Simulation summary

Compound & Symmetry & Case & Method & Remark & Result & measured \\
\hline
FePdS2 & P-6m2 & - & HISS & - & DOS within ~0.2 eV of E$_{F}$ 0.289 states/eV per atom; electron spin polarization in an energy window around E$_{F}$ 66.14 %; maximum site-projected spin moment 3.250 μB & - \\
ReW$_{2}$S$_{3}$Se$_{3}$ & Cm & - & rVV10 & - & volume 20 Å^3/atom & - \\
HgP$_{2}$ & P6$_{3}$/mmc & +3% biaxial strain in the (0001) plane, other dimensions held & HSE06+D3 & doubtful: two programs disagree under rev-vdW-DF2 & strain energy E$_{s}$ 16.02 meV per atom & - \\
C20H14N2O8 & P-1 & at 4 GPa & r²SCAN+D3(BJ) & - & a 3.377 Å; b lattice parameter 9.773 Å; c lattice constant 11.50 Å; crystallographic density D$_{x}$ 1.906 g/cm3; mean NN distance 1.139 Å; d$_{max}$ from O to its first coordination shell 1.247 Å & C20H14N2O8 (P-1): a = 10.261, b = 12.294, c = 3.775 Å (single crystal, 296 K, single-crystal diffraction, on the paper's own axes) \\
Al$_{3}$Fe$_{5}$ & Cmmm & +1.5% uniaxial strain along [001] & BEEF-vdW & doubtful & strain energy E$_{s}$ 0.044 meV per atom; uniaxial normal stress (compression negative) 0.705 GPa & - \\
LiZrPt2 & P4/mmm & - & TM & - & E$_{f}$ -0.8 eV per atom & - \\
rhombohedral S & - & -1.5% biaxial strain in the (11-20) plane & r²SCAN+D3(BJ) & - & absorption edge at α = 10 μm⁻¹ 3.141 eV; reflectivity R(λ = 589 nm) 21.93 %; real part of the complex refractive index at 589 nm 2.762; k (589 nm) 0.002; real part of the complex refractive index at 193 nm 1.476; k (193 nm) 1.333 & unstrained S (Fddd): refractive index = 2.038 (native sulphur) \\
In$_{5}$Lu$_{3}$ & Cmmm & - & LDA & - & DOS within ~0.2 eV of E$_{F}$ 0.516 states/eV per atom & - \\